Computed values

Sc3TeS2 in P-3m1, #164, -2.25% (0001) biaxial strain by r2SCAN+D3(BJ) -> strain perpendicular to the (0001) plane 1.616 %
In3Al2As5 in C2/m, #12 by r²SCAN -> mean As-site bond distance (CN = 6) 2.767 Å
CO2-III, under 1 GPa pressure by r2SCAN+D3(BJ) -> cell volume per atom 13 Å^3/atom; vs experiment: CO2 (Pa-3) at ambient pressure: volume 14.82 Å³/atom (150 K, diffraction)
HfNbC2 in P4/mmm, #123 by MACE-MPA-0 (machine-learned potential) (remark: without LO-TO splitting) -> highest-frequency Γ mode without LO–TO splitting 589 1/cm